{"compound": "orthorhombic platinum monogermanide", "method": "GGA-PBEsol", "formation energy [eV/atom]": -0.51, "measured": "formation enthalpy = -91 kJ/mol (by direct synthesis calorimetry)"}
{"compound": "YVCo3", "space_group": "P-3m1", "method": "r²SCAN", "formation energy [eV/atom]": -0.04}